According to MACE-MPA-0 (machine-learned potential), LuGaO3 (space group #12) has a volume of 13.1 Å³/atom.

At the DFT (PBE) level, Zr3Ti3V2C4N4 (space group #10) shows a volume of 10.7 Å³/atom.

According to DFT (PBEsol), beta-lithium gallate has a volume of 10.8 Å³/atom. Measurements on LiGaO2 (Pna21) find a volume of 10.75 Å³/atom (diffraction).

At the DFT (PBEsol) level, orthorhombic nickel germanide (space group #62) shows a volume of 13.1 Å³/atom. In experiments on it, the volume is 13.40 Å³/atom (diffraction).

According to PET-MAD-S 1.6+D3(BJ) (machine-learned potential), InGaSeTe (space group #8) has a volume of 30.5 Å³/atom.

At the DFT (PBE) level, Y2CaSe4 (space group #227) shows a volume of 31.0 Å³/atom.

At the DFT (PBEsol) level, Fe3PtPdNi (space group #38) shows a volume of 12.5 Å³/atom.

According to DFT (PBEsol), LiInAg6O4 (space group R-3m) has a volume of 17.9 Å³/atom.

According to DFT (PBE), AlBNP (space group #156) has a volume of 11.6 Å³/atom.

At the MACE-MPA-0 (machine-learned potential) level, Cd3SeTe2 (space group Imm2) shows a volume of 34.4 Å³/atom.

At the DFT (PBE) level, ScTaPd2Sn2 (space group #160) shows a volume of 20.9 Å³/atom.

At the DFT (PBE) level, Y2TaSbO8 (space group P2) shows a volume of 12.7 Å³/atom.

At the DFT (LDA) level, rutile hafnia shows a volume of 12.1 Å³/atom. Measurements on HfO2 (P21/c) find a volume of 11.53 Å³/atom (diffraction).

According to SevenNet-l3i5 (machine-learned potential), BaSr3F4Cl4 (space group #107) has a volume of 21.5 Å³/atom.

According to AM05, rock-salt zinc sulphide (space group #225) has a volume of 15.8 Å³/atom. In experiments on ZnS (P63mc), the volume is 19.81 Å³/atom (diffraction).

According to DFT (PBE), bct tin (space group #139) (remark: doubtful) has a volume of 27.7 Å³/atom. In the lab, Sn (I4/mmm) shows a volume of 29.51 Å³/atom (diffraction).

According to DFT (PBE), MgCd2Zn3S3Se3 (space group #157) has a volume of 24.2 Å³/atom.

According to DFT (PBEsol), GaAlSbAs (space group Pm) has a volume of 25.8 Å³/atom.

According to MACE-MPA-0 (machine-learned potential), Mo6CoNiB6 (space group #12) has a volume of 10.3 Å³/atom.

At the DFT (PBE) level, Tl2AgTiF6 (space group Fm-3m) shows a volume of 18.5 Å³/atom.

At the MACE-MPA-0+D3(BJ) (machine-learned potential) level, MnBi2Te4 (space group #166) shows a volume of 30.5 Å³/atom. Experimentally, it has a volume of 31.69 Å³/atom (diffraction).

At the optB88-vdW level, rock-salt scandium nitride (space group #225) shows a volume of 11.4 Å³/atom. In the lab, it shows a volume of 11.39 Å³/atom (diffraction).

At the PBE+D3(BJ) level, In3Se2S (space group #8) shows a volume of 28.0 Å³/atom.

According to DFT (PBEsol), Y2ScGaAl2N6 (space group #5) has a volume of 11.2 Å³/atom.

At the PET-OMat-S (machine-learned potential) level, InAl3N4 (space group P3m1) shows a volume of 11.9 Å³/atom.

According to DFT (LDA), B2AsN (space group #115) has a volume of 9.2 Å³/atom.

According to DFT (PBE), GeCSi6 (space group #6) has a volume of 17.9 Å³/atom.

According to MACE-MPA-0 (machine-learned potential), ZrSi2O6 (space group C222) has a volume of 17.5 Å³/atom.

At the PET-MAD-S 1.6 (machine-learned potential) level, ZrHf5N6 (space group #12) shows a volume of 11.7 Å³/atom.

According to DFT (PBEsol), InAlMgO4 (space group #160) has a volume of 11.2 Å³/atom.

According to DFT (r2SCAN), Cu2MnSiS4 (space group Pmn21) has a volume of 18.4 Å³/atom.

According to PET-OMat-S (machine-learned potential), Ni2GeSi (space group Pmn21) has a volume of 12.9 Å³/atom.